At the LDA level, Sn3ZnO4 [Pm-3m] (remark: doubtful: it includes the strain energy of another functional's geometry) shows a formation energy from the elements of -1.10 eV atom⁻¹. According to LDA, wurtzite ZnS has a directional harmonic mean hole mass ⟨1/mh*⟩⁻¹ of 0.419 m_e. In the lab, ZnS (P63mc) shows a hole mass of 1.4 m_e (along c, top). According to r2SCAN, WMo2N3 [P-3m1, no. 164] has a mean atomic volume of 10.0 Å³ per atom. According to PET-OMat-S (machine-learned potential), cubic VFeSb has a G_Hill of 61.01 GPa, a Young's modulus (Voigt–Reuss–Hill average) of 161.2 GPa, a C11 of 280.7 GPa, a C12 of 84.90 GPa, a C44 of 44.02 GPa and a Hill-averaged Poisson ratio of 0.321. According to HSE06, WMoSe2S2 [P-6m2] has a calculated energy band gap of 0.98 eV. As measured, WMoSe2S2 (alloy, P63/mmc) has an optical gap of 1.74 eV (nanostructure, UV-Vis absorbance). According to PBE, V4InC3 [P6_3/mmc, no. 194] has a cell length a of 2.970 Å, a cell length c of 23.44 Å, a density ρ of 6.578 g/cm³ and a mean nearest-neighbour distance of 2.158 Å. According to PBEsol, MnFePtNi9 [P3m1, no. 156] (biaxially strained by -2.4% in the (0001) plane, cell otherwise fixed) has a mean density of states in a window of roughly ±0.4 eV centred on EF of 1.107 states/eV per atom, a spin polarisation of the electronic states near the Fermi level of -30.96 %, a maximum spin magnetic moment on a single atom of 3.160 μB, an elastic strain energy of 23.59 meV/atom and a mean in-plane stress (negative in compression) of -15.05 GPa. At the r2SCAN level, ordered W0.375Mo0.625N [P-3m1, no. 164] shows a calculated energy band gap of 0.00 eV. At the GLLB-SC level, ordered AlP0.75As0.25 [Cm, no. 8] shows a directional harmonic mean hole mass ⟨1/mh*⟩⁻¹ of 0.366 m_e. At the PBE+U level, NaCdCoF6 [P321] shows a mean atomic volume of 13.6 Å³ per atom. At the vdW-DF level, ZrO2 [P4_2/nmc, no. 137] (remark: without LO-TO splitting) shows a highest Γ-point phonon frequency of 616 cm^-1. When it is measured, the highest zone-centre phonon is 648 cm⁻¹ (tetragonal, powder, Raman spectroscopy). According to PBEsol, Mg6WSeO12 [R-3, no. 148] has a lowest optical phonon frequency at Γ (imaginary shown as negative) of 131.3 cm^-1.